When InGa2BP4 (R3m) is calculated with evGW0@r2SCAN, the computed minimum direct energy gap is 0.950 eV.
We ran PBEsol on Ga3AlBP5 (Imm2) and found that its computed minimum direct energy gap is 0.556 eV.
When distrontium germanide (Fm-3m) (under uniaxial strain of -1% in the [111] direction) is calculated with HSE06, the computed minimum direct energy gap is 0.744 eV.
When Cu2CdSiSSe3 (Cm) is calculated with r2SCAN, the computed minimum direct energy gap is 0.917 eV.
When CdI2-type tin diselenide is calculated with r2SCAN+rVV10, the computed minimum direct energy gap is 1.450 eV. Experimentally, it has a smallest direct gap of 1.62 eV (CdI2 type, single crystal, 300 K, forbidden direct transitions, optical absorption edge).
When Mg2HfZrN4 (P2/m) (biaxially strained by +1.2% in the (010) plane) is calculated with DSH, the computed minimum direct energy gap is 2.249 eV.
When RbHgF (P4/nmm) is calculated with HSE06 (remark: doubtful: it relaxed to a cell whose proportions differ from the given one's by over 8%), the computed minimum direct energy gap is 2.950 eV.
When CB4Cl6O (R3m) is calculated with vdW-DF2, the computed minimum direct energy gap is 4.103 eV.
When Zr3TiS8 (R-3m) (external pressure of 2 GPa) is calculated with r2SCANh, the computed minimum direct energy gap is 1.015 eV.
When BeCdSi2As4 (I-4) (under uniaxial strain of -0.75% in the [001] direction) is calculated with HSE06, the computed minimum direct energy gap is 1.834 eV, the E_strained − E_unstrained is 0.322 meV per atom and the axial stress under uniaxial loading (tensile positive) is -0.638 GPa.
When AlB2N3 (P3m1) (external pressure of 10 GPa) is calculated with HSE06, the computed minimum direct energy gap is 5.698 eV.
We ran r2SCANh on LiScAuGa (F-43m) and found that its computed minimum direct energy gap is 1.670 eV.
When Cu3VS3Se (R3m) (under uniaxial strain of +0.75% in the [11-20] direction) is calculated with AM05+U, the computed minimum direct energy gap is 1.623 eV.
When Cs3TeO4Cl (P-43m) is calculated with MVS, the computed minimum direct energy gap is 4.247 eV.
We ran r2SCAN on K2MgGeSe4 (I-42m) (+3.6% biaxial strain in the (110) plane, other dimensions held) and found that its computed minimum direct energy gap is 2.371 eV.
When orthorhombic perovskite potassium niobate (biaxially strained by +0.8% in the (010) plane) is calculated with MS-B86bl, the computed minimum direct energy gap is 3.556 eV.
When Zn4Se3Te (Cm) is calculated with rev-vdW-DF2, the computed minimum direct energy gap is 0.616 eV.
We ran HSE06 on MgBeZnSe3 (P3m1) and found that its computed minimum direct energy gap is 3.176 eV.
We ran HSE06 on KAgTe (P-6m2) and found that its computed minimum direct energy gap is 1.345 eV.
When SrBi2HfO6 (R3) (at 3 GPa) is calculated with HSE06, the computed minimum direct energy gap is 4.292 eV.
When Zr2N2Se (P6_3/mmc) (biaxially strained by +1% in the (0001) plane) is calculated with HISS, the computed minimum direct energy gap is 2.877 eV, the E_strained − E_unstrained is 3.284 meV per atom and the mean in-plane normal stress in the tension-positive convention is 3.428 GPa.
We ran AM05 on Ca3AlGa2Si2NbO14 (C2) (-0.5% uniaxial strain along [100]) and found that its computed minimum direct energy gap is 3.839 eV.
We ran HSE06 on α-tin monosulfide (biaxially strained by -3.6% in the (010) plane) and found that its computed minimum direct energy gap is 1.450 eV. When unstrained SnS (alpha-SnS, orthorhombic Pnma) is measured, the smallest direct gap is 1.3 eV (single crystal, 300 K, spectroscopic ellipsometry).
We ran r2SCAN on LuLiSTe (R-3m) and found that its computed minimum direct energy gap is 2.955 eV.
When Cu2ZnSiS4 (Pc) is calculated with DD-r2SCANH, the computed minimum direct energy gap is 3.271 eV. In experiments on Cu2ZnSiS4 (wurtz-stannite, Pmn21), the smallest direct gap is 3.32 eV (300 K).
We ran LDA on Cs2AgAs (Cmcm) and found that its computed minimum direct energy gap is 0.909 eV.
When Sc2In2AlN5 (R3m) is calculated with HSE06, the computed minimum direct energy gap is 3.394 eV.
When BiSAt (P2_1/m) (under uniaxial strain of +4.5% in the [100] direction) is calculated with HSE06+D3(BJ), the computed minimum direct energy gap is 1.980 eV.
When zinc-blende magnesium selenide (F-43m) (biaxially strained by +0.75% in the (111) plane) is calculated with PBEsol+D3(BJ), the computed minimum direct energy gap is 2.570 eV. When unstrained MgSe (zincblende, F-43m) is measured, the band gap is 4.0 eV.
When indium monosulfide (R-3m) is calculated with HSE06+D3, the computed minimum direct energy gap is 1.757 eV. Experimentally, InS (Pnnm) has a smallest direct gap of 2.45 eV (single crystal, 290 K, electroreflectance).
When HgP2 (P63/mmc) is calculated with HSE06+D3(BJ), the computed minimum direct energy gap is 0.211 eV, the G_Hill is 23.73 GPa, the Young's modulus (Voigt–Reuss–Hill average) is 58.60 GPa, the C11 is 126.7 GPa, the C12 is 21.03 GPa and the C13 is 10.50 GPa.
When NaSrInF6 (P312) (external pressure of 5 GPa) is calculated with HSE06, the computed minimum direct energy gap is 8.065 eV.